First-principles data

| Compound | Symmetry | System | Functional | Remark | Result | experiment |
|---|---|---|---|---|---|---|
| TiSnSSe3 | Pm | - | DFT-PBE | doubtful: it includes the strain energy of another functional's geometry | formation energy -0.69 eV/atom | - |
| TiNiCd | P6̄2m | neutral Ni vacancy (next to 3 Cd, 2 Ni and 6 Ti), 27 atoms per supercell, pure elements as reference | DFT-PBEsol | - | formation energy 1.91 eV | - |
| orthorhombic zinc silicon nitride | - | - | HSE06@PBE | - | calculated smallest direct gap 5.197 eV | - |
| Ru4AsP | P4mm | Zn substituting for As, 1 in 4 | DFT-r2SCAN | - | substitution energy 1.20 eV | - |
| ordered Si₀.₆₂₅Ge₀.₃₇₅ | P4̄3m | - | DFT (LDA) | - | highest zone-centre vibration of the computed cell 476.5 cm⁻¹; energy of mixing from Ge and Si in the Fd-3m structure 11.98 meV/atom | - |
| beta-gallium selenide | - | ultrathin sheet, 1 layer thick | HSE06@PBE | - | calculated band gap 2.85 eV | GaSe (P63/mmc): optical gap = 3.3 eV (nanostructure, 1 layer, cathodoluminescence) |
| (100)-oriented ordered In₀.₄Ga₀.₆As surface | I4̄m2 | 6.2 Å thick layer | DFT-PBE | doubtful: it includes the strain energy of another functional's geometry | surface energy 0.56 J/m2 | - |
| aluminum antimonide | F4̄3m | neutral Sb vacancy, cell size N_atoms = 32 | mBJ | - | calculated widest gap near the Fermi level 0.914 eV; calculated gap between filled and empty levels 0.000 eV | undoped AlSb (sphalerite, F-43m): band gap = 1.6 eV (298 K) |
| D022 hafnium trialuminide | I4/mmm | - | DFT-r2SCAN | - | density of states within about 0.4 eV of the Fermi level 0.301 states/eV per atom | - |
| (110)-oriented B2 iron monoaluminide surface | - | 6.0 Å thick layer | PW91 | doubtful: it includes the strain energy of another functional's geometry | surface energy 2.12 J/m2 | - |
| (110)-oriented Ti₂NbN₃ surface | I4/mmm | 8.6 Å thick layer | DFT-PBEsol | - | mean distance to the nearest neighbour 2.064 Å; distance between the film's outermost nuclei 6.875 Å; shortest distance between two atoms 1.989 Å | - |
| InGa₆AlN₈ | Pm | neutral N vacancy (site 8 of 8), 32 atoms per supercell, pure elements as reference | DFT-PBEsol | - | formation energy 4.00 eV | - |
| ordered Sn₀.₂₅Si₀.₇₅ | P4̄m2 | Sn-site Ga, 1/8 substitution | SevenNet-0 (machine-learned potential) | - | substitution energy -0.33 eV | - |
| orthorhombic chromium vanadate | - | - | DFT-PBE | - | lattice constant a 5.580 Å; lattice constant b 8.346 Å; lattice constant c 6.100 Å; density 3.903 g/cm³; mean distance to the nearest neighbour 1.761 Å; shortest distance between two atoms 1.666 Å | a = 5.589, b = 8.252, c = 5.993 Å (on the paper's own axes) |
| GeSiCSn | P6₃mc | Ge-site Al, 1/8 substitution | DFT-PBEsol | - | substitution energy 0.72 eV | - |
| HfSnSiGeO₈ | Cm | - | DFT-PBE | doubtful: the cell and its end members may not have kept one structure | energy of mixing from HfSnGe2O8 and HfSnSi2O8 in the Cm structure 4.381 meV/atom | - |